First-principles data

When In3Al2N3P2 (No. 8) is calculated with PET-OMat-S (machine-learned potential), the average volume per atom is 17.1 Å³/atom. We ran PBEsol on SrTaO3 (No. 140) (+1% uniaxial strain along [110]) and found that its average volume per atom is 13.1 Å³/atom. We ran PBEsol on In3GaAl3N7 (No. 160) and found that its average volume per atom is 12.7 Å³/atom. We ran PET-MAD-S 1.6 (machine-learned potential) on Sc3O4At (P4/mmm) and found that its average volume per atom is 15.5 Å³/atom. As measured, unstrained AmO2 (Fm-3m) has a volume of 12.95 Å³/atom (diffraction). When AmO2 (Fm-3m) (+0.75% biaxial strain in the (001) plane) is calculated with PBEsol, the average volume per atom is 12.7 Å³/atom. As measured, InN (P63mc) has a volume of 15.39 Å³/atom (diffraction). We ran GFN1-xTB (tight binding) on rock-salt indium nitride and found that its average volume per atom is 14.3 Å³/atom. We ran PBEsol on Cs2AgSnBr5Cl (No. 107) and found that its average volume per atom is 32.5 Å³/atom. When Ni5In2 (No. 66) (+3% biaxial strain in the (001) plane) is calculated with r2SCAN+rVV10, the average volume per atom is 13.6 Å³/atom.